DFT results

[DFT-PBE] rock-salt NiH: mean atomic volume = 6.4 Å³ per atom
[DFT-PBEsol] MgHf2O5 (Cmcm, orthorhombic), under 7.5 GPa: mean atomic volume = 12.5 Å³ per atom
[PET-OMAD-S (machine-learned potential)] LaSb2As3 (P-6m2, hexagonal), biaxial ε∥ = +1.5%, (10-10) plane: mean atomic volume = 26.1 Å³ per atom
[PBE+D3(BJ)] NbWS2Se2 (Cm, monoclinic): mean atomic volume = 19.0 Å³ per atom
[DFT-PBEsol] SrCd2As2 (P-3m1, trigonal): mean atomic volume = 25.1 Å³ per atom
[SevenNet-0 (machine-learned potential)] Sn3Ge8Si3 (Cm, monoclinic): mean atomic volume = 25.3 Å³ per atom
[DFT-PBEsol] CdZnNb2O7 (C2, monoclinic): mean atomic volume = 14.3 Å³ per atom
[vdW-DF-cx] fluorite TiO2: mean atomic volume = 9.2 Å³ per atom [experiment: TiO2 (P42/mnm): volume 10.41 Å³/atom (diffraction)]
[DFT-PBE] ZrV3Ru2B (Fd-3m): mean atomic volume = 14.3 Å³ per atom
[DFT-PBEsol] La2IrAuSi2 (Imm2): mean atomic volume = 21.9 Å³ per atom
[DFT (LDA)] Cs2Nb2I3Br3 (Amm2, orthorhombic), biaxial ε∥ = -0.5%, (001) plane: mean atomic volume = 32.2 Å³ per atom
[DFT-PBE] Ni2Ag3Cu2Ga (Pmmm): mean atomic volume = 14.2 Å³ per atom
[PBE+D4] In2AlP2As (P3m1), at 0.5 GPa: mean atomic volume = 24.6 Å³ per atom
[DFT-PBE] ZnGeN2 (R3m, rhombohedral), biaxial ε∥ = -0.8%, (0001) plane: mean atomic volume = 12.0 Å³ per atom [experiment: unstrained ZnGeN2 (Pna21): volume 11.40 Å³/atom (diffraction)]
[MACE-MPA-0+D3(BJ) (machine-learned potential)] Al5As3Sb2 (R3m, rhombohedral): mean atomic volume = 24.9 Å³ per atom
[DFT-r2SCAN] NbSiC2 (P6_3mc, hexagonal): mean atomic volume = 12.3 Å³ per atom
[EAM (force field)] Mg2Cu (P6_222, hexagonal), +1% axial strain in the [1-100] direction (remark: doubtful: it relaxed to a cell whose proportions differ from the given one's by over 8%): mean atomic volume = 19.7 Å³ per atom [experiment: unstrained Mg2Cu (Fddd): volume 18.22 Å³/atom (diffraction)]
[PBE+D3(BJ)] TaW2MoSe8 (Pmm2, orthorhombic), biaxial ε∥ = -2%, (010) plane: mean atomic volume = 19.5 Å³ per atom
[DFT-PBE] CuZr (Cm, monoclinic), biaxial ε∥ = +3%, (010) plane: mean atomic volume = 18.1 Å³ per atom
[MACE-MPA-0 (machine-learned potential)] HfTi2VO8 (P2, monoclinic), biaxial ε∥ = -0.8%, (010) plane: mean atomic volume = 10.9 Å³ per atom
[PBE+U] GdTiB3C (Pbam, orthorhombic): mean atomic volume = 10.3 Å³ per atom
[DFT-PBEsol] wurtzite AlN (P6_3mc, hexagonal), biaxial ε∥ = -1.5%, (0001) plane: mean atomic volume = 10.3 Å³ per atom [experiment: unstrained AlN (P63mc): volume 10.43 Å³/atom (diffraction)]
[DFT-PBE] AlScGaN3 (P3m1): mean atomic volume = 9.9 Å³ per atom
[DFT-PBEsol] Ga4SbP3 (P-43m, cubic): mean atomic volume = 22.1 Å³ per atom
[MACE-MPA-0 (machine-learned potential)] ZrGeSi2O8 (P3, trigonal), under 8 GPa: mean atomic volume = 15.9 Å³ per atom
[DFT-PBE] ZrNiGe2 (Pmn21): mean atomic volume = 16.6 Å³ per atom
[DFT-PBEsol] MnFe2Ni3 (C2/m, monoclinic): mean atomic volume = 10.8 Å³ per atom
[DFT-PBEsol] Ga3AlO6 (R32, rhombohedral), R32 ordered phase, 50% dissimilar pairs: mean atomic volume = 9.4 Å³ per atom
[DFT-PBE] β-Si3N4: mean atomic volume = 10.6 Å³ per atom [experiment: volume 10.39 Å³/atom (150 K, diffraction)]
[DFT-r2SCAN] AuAg2Cu2In7 (P2, monoclinic), under 4 GPa: mean atomic volume = 19.6 Å³ per atom
[DFT-PBE] AlGa3N3As (Cm, monoclinic): mean atomic volume = 14.1 Å³ per atom
[DFT-PBE] rock-salt LaN (Fm-3m): mean atomic volume = 18.7 Å³ per atom [experiment: volume 18.30 Å³/atom (diffraction)]